First-principles data

formula & space group & system & expt. & theory & result \\
\hline
MoMn$_3$O$_8$ & P2/m, no. 10 & -2% biaxial strain parallel to (001) & - & DFT (PBE) & lattice constant a 4.458 Å; unit-cell parameter b 2.812 Å; unit-cell edge length c 9.304 Å; density 5.535 g cm⁻³; nearest-neighbor distance averaged over all atoms 1.894 Å; shortest Mn–neighbor distance in the first coordination shell 1.855 Å \\
zinc-blende cadmium(II) selenide & F-43m, no. 216 & P = 8 GPa & CdSe (zinc blende, F-43m) at ambient pressure: density = 5.66 g/cm³; CdSe (zincblende, F-43m) at ambient pressure: a = 6.08 Å (300 K) & DFT (PBEsol) & lattice constant a 5.857 Å; density 6.325 g cm⁻³; nearest-neighbor distance averaged over all atoms 2.536 Å; shortest Se–neighbor distance in the first coordination shell 2.536 Å; first-shell Se bond distance (max.) 2.536 Å; relative volume change -10.99 % \\
HfVS$_4$ & P-3m1, no. 164 & -1% biaxial strain parallel to (0001) & - & PBE+D3(BJ) & lattice constant a 3.399 Å; unit-cell edge length c 22.37 Å; density 5.309 g cm⁻³; nearest-neighbor distance averaged over all atoms 2.442 Å; shortest S–neighbor distance in the first coordination shell 2.387 Å; first-shell S bond distance (max.) 2.496 Å \\
In$_7$GaTe$_4$Se$_4$ & Pm, no. 6 & under uniaxial strain of +1% in the [100] direction & - & r²SCAN+D3(BJ) & lattice constant a 7.238 Å; unit-cell parameter b 4.132 Å; unit-cell edge length c 17.27 Å; density 5.464 g cm⁻³; nearest-neighbor distance averaged over all atoms 2.686 Å; shortest Ga–neighbor distance in the first coordination shell 2.516 Å \\
InGaAsSb & R3m, no. 160 & - & - & DFT (PBEsol) & lattice constant a 4.309 Å; unit-cell edge length c 21.35 Å; density 5.533 g cm⁻³; nearest-neighbor distance averaged over all atoms 2.609 Å \\
CdSnP$_2$ (cadmium tin diphosphide) & R3m, no. 160 & under uniaxial strain of -1.5% in the [0001] direction & unstrained CdSnP2 (chalcopyrite, I-42d): density = 4.86 g/cm³ (from lattice constants) & DFT (PBEsol) & lattice constant a 4.182 Å; unit-cell edge length c 19.90 Å; density 4.843 g cm⁻³; nearest-neighbor distance averaged over all atoms 2.492 Å; shortest Cd–neighbor distance in the first coordination shell 2.482 Å; first-shell Cd bond distance (max.) 2.604 Å \\
Zn$_4$SiS$_6$ & Cc, no. 9 & - & - & DFT (PBEsol) & lattice constant a 11.57 Å; unit-cell parameter b 6.701 Å; unit-cell edge length c 11.55 Å; density 3.791 g cm⁻³; nearest-neighbor distance averaged over all atoms 2.237 Å; ∠(a, c) of the conventional cell 109.5 ° \\
TaTiRu$_2$Rh$_2$Co$_2$ & Pmmm, no. 47 & - & - & DFT (PBEsol) & lattice constant a 3.689 Å; unit-cell parameter b 3.782 Å; unit-cell edge length c 7.540 Å; density 11.91 g cm⁻³; nearest-neighbor distance averaged over all atoms 2.625 Å; shortest Ta–neighbor distance in the first coordination shell 2.642 Å \\
ordered W$_{0.5}$Mo$_{0.5}$O$_3$ & Pmm2, no. 25 & +0.5% biaxial strain parallel to (010) & - & DFT (PBE) & lattice constant a 3.810 Å; unit-cell parameter b 7.521 Å; unit-cell edge length c 4.060 Å; density 5.363 g cm⁻³; nearest-neighbor distance averaged over all atoms 1.826 Å; shortest Mo–neighbor distance in the first coordination shell 1.716 Å \\
B-Nb2O5 & C2/c & +1.6% uniaxial strain along [010] & Nb2O5 (C2/c): a = 12.73 Å (crystal structure determination, on the paper's own axes); unstrained Nb2O5 (B, C2/c): density = 5.29 g/cm³ (X-ray) & DFT (PBEsol) & lattice constant a 12.74 Å; unit-cell parameter b 4.965 Å; unit-cell edge length c 5.522 Å; density 5.215 g cm⁻³; nearest-neighbor distance averaged over all atoms 1.861 Å; shortest O–neighbor distance in the first coordination shell 1.802 Å \\
IrCuAl$_2$ & P4/mmm, no. 123 & P = 2 GPa & - & DFT (PBEsol) & lattice constant a 2.956 Å; unit-cell edge length c 5.951 Å; density 9.889 g cm⁻³; nearest-neighbor distance averaged over all atoms 2.557 Å; shortest Ir–neighbor distance in the first coordination shell 2.584 Å; first-shell Ir bond distance (max.) 2.584 Å \\
Si3C & P-4m2 & - & - & DFT (PBE) & lattice constant a 3.440 Å; unit-cell edge length c 5.026 Å; density 2.687 g cm⁻³; nearest-neighbor distance averaged over all atoms 2.068 Å \\
PdNiGeSi & Pmm2, no. 25 & P = 3 GPa & - & DFT (PBE) & lattice constant a 3.297 Å; unit-cell parameter b 3.344 Å; unit-cell edge length c 4.972 Å; density 8.051 g cm⁻³; nearest-neighbor distance averaged over all atoms 2.380 Å; shortest Pd–neighbor distance in the first coordination shell 2.392 Å \\
cinnabar-type mercuric selenide & - & - & HgSe (tiemannite, F-43m): density = 8.239 g/cm³ (calculated from X-ray cell) & PBE+D3(BJ) & lattice constant a 4.285 Å; unit-cell edge length c 9.783 Å; density 8.953 g cm⁻³; nearest-neighbor distance averaged over all atoms 2.563 Å \\
baddeleyite-type titania & P2$_1$/c, no. 14 & P = 7.5 GPa & TiO2 (akaogiite, P21/c) at ambient pressure: density = 4.72 g/cm³ & DFT (PBEsol) & lattice constant a 4.712 Å; unit-cell parameter b 4.845 Å; unit-cell edge length c 4.915 Å; density 4.796 g cm⁻³; nearest-neighbor distance averaged over all atoms 1.910 Å; avg. NN distance at the Ti site (7 neighbors) 1.997 Å \\
BePbSTe & R3m & +1.2% uniaxial strain along [11-20] & - & rev-vdW-DF2 & lattice constant a 3.395 Å; unit-cell edge length c 27.49 Å; density 6.747 g cm⁻³; nearest-neighbor distance averaged over all atoms 2.368 Å; shortest Pb–neighbor distance in the first coordination shell 2.820 Å; first-shell Pb bond distance (max.) 2.820 Å \\